Co3FeB4 (Pm, #6), neutral missing iron atom / r²SCAN with the RPA's correction / RPA-corrected vacancy formation energy of the least electronegative element: 1.21 eV
NaC2N3 (P21/c) / an optimally tuned hybrid / theoretical bandgap energy: 6.46 eV
2H-CuYO2 / an optimally tuned hybrid (PBE-based) / tuned short-range Fock exchange fraction α: 27.9 % / spatial spread of the Wannier orbital on which the hybrid functional is tuned: 1.23 Å²
AlGa7Sb8 (F-43m, #216), antimony-site tellurium / a hydrogen-like model (on r²SCAN+rVV10's band mass) (remark: a hydrogen-like estimate) / EC − ED (HSE06): 0.01 eV / depth of the deepest CTL from the closest band edge (HSE06 hybrid functional): 0.01 eV
LiAgTiF6 (P-31c) / r²SCAN+rVV10 / B0: 46 GPa
Sr3Ga2O6 (I4/mmm) / derived from HSE06, and from the study of self-trapping (r²SCAN, with the carrier's self-interaction removed), with any spin-orbit correction / theoretical bandgap with any SOC correction, minus the depth of the hole polaron level: 2.03 eV
GaTi5Sb2 (I4/mcm, #140), (1 0 0) face / DFT (r2SCAN) (remark: on (100), with the saddle 1.07 eV below the gas) / kinetic barrier to dissociative adsorption of H2O gas with the r2SCAN meta-GGA: 0.00 eV
Bi3Ca5O (I4/mcm, #140) / r²SCAN+rVV10 / magnetization M: 0.00 μ_B/atom
LiNbO3-type SnZnO3 (R3c, #161), (11-23) face / DFT (r2SCAN) (remark: may be polar) / surface energy: 1.73 J/m^2
ScBiTe3 (R3m, #160) / hybrid DFT (HSE06) / theoretical bandgap energy: 1.29 eV
GaCa3As3 (Pnma, #62), hydrogen in an interstitial position / the study of a defect (r²SCAN+rVV10, against HSE06's band edges) / energy of formation of the defect with the Fermi energy at the gap centre, in the growth limit that favours it: 1.32 eV
CdMgSe2 (P-4m2, #115) / hybrid DFT (HSE06) / theoretical direct band gap: 2.50 eV / theoretical band-gap energy (incl. SOC): 2.37 eV
NbHfC (P4/nmm, #129) / DFT (r2SCAN) / magnetization M: 0.00 μ_B/atom
chalcopyrite MgSiP2, (1 0 2) face / DFT (r2SCAN) (remark: on (102), nearest to P and Si) / kinetic barrier to dissociative adsorption of H2 gas with the r2SCAN meta-GGA: 0.361 eV / kinetic barrier to dissociation of surface-bound H2 with the r2SCAN meta-GGA: 0.49 eV / DFT-r2SCAN transition-state energy for bond cleavage in H2: 0.36 eV
Mn5GeSi2 (Cmcm), elements: metals / r²SCAN+rVV10 / minimum swap energy ΔE_swap over pairs of unlike atoms: 0.05 eV
CaYMg6 (Amm2), (104) surface / DFT (r2SCAN) / surface energy: 0.80 J/m^2
Ga7CuSi8O28 (P1, #1), NM calculation / DFT (r2SCAN) / volume per atom: 10.9 Å³/atom
SrLa5Se8 (I-4) / r²SCAN+rVV10 (remark: 57% if the elements aren't told apart) / Wulff area fraction of the main facet family: 23 %
PbHf2C MAX phase / r²SCAN+rVV10 / B0: 140 GPa
K3Ag3As2 (R-3m) / hybrid DFT (HSE06) / volume per atom: 28.5 Å³/atom; vs expt.: volume 27.64 Å³/atom (diffraction)
BiGa2Sm5 (I4/mcm, #140) / DFT (r2SCAN) (remark: 4f moments left out) / magnetization M: 0.10 μ_B/atom
Mg3Al2N4 (C2/c) / DFT (r2SCAN) / mass density: 3.13 g cm⁻³ / energy above the convex hull of competing phases: 97 meV/atom / cohesive energy: 4.64 eV atom⁻¹; vs expt.: Mg3Al2N4 (hexagonal): density 3.05 g/cm³
Ag2SrGeS4 (I222, #23) / r²SCAN+rVV10 / E_f: -0.89 eV atom⁻¹
RhAg16Y15Se32 (P1, #1), (-1 1 1) face / DFT (r2SCAN) / surface energy: 0.55 J/m^2
CdMgGe2P4 (I-4, #82) / DFT (r2SCAN) / mass density: 3.79 g cm⁻³ / energy above the convex hull of competing phases: 0 meV/atom / cohesive energy: 3.30 eV atom⁻¹
AuSbTe (C2/m), (100) surface / the study of adsorption in HSE06 (starting from r²SCAN+rVV10's structures) / E_ads(H) from HSE06: 0.25 eV / E_ads(Cl) from HSE06: -0.49 eV / E_ads(H) − E_ads(Cl) (HSE06): 0.74 eV
Nb7LaO12 (P2_1/c, #14), silver in an interstitial position / the study of a defect (r²SCAN, against HSE06's band edges) / energy of formation of the defect with the Fermi energy at the gap centre, in the growth limit that favours it: 4.08 eV / ΔEf of the interstitial (EF at mid-gap, μ of the pure element): 4.08 eV
GaNi2Ge3 (C222_1, #20), (1 2 0) face, NM calculation / DFT (r2SCAN) / WF: 4.72 eV
Mg6BaSi2 (C2/m, #12) / DFT (r2SCAN) / E_f: -0.14 eV atom⁻¹
BeZr2Si (P2_1/m, #11) / DFT (r2SCAN) / E_f: -0.69 eV atom⁻¹
Hg5Tl2Te8 (I-4m2, #119) / hybrid DFT (HSE06) / theoretical bandgap energy: 0.29 eV
AlPd3Ca2 (R-3m, #166) / DFT (PBEsol) / magnetization M: 0.00 μ_B/atom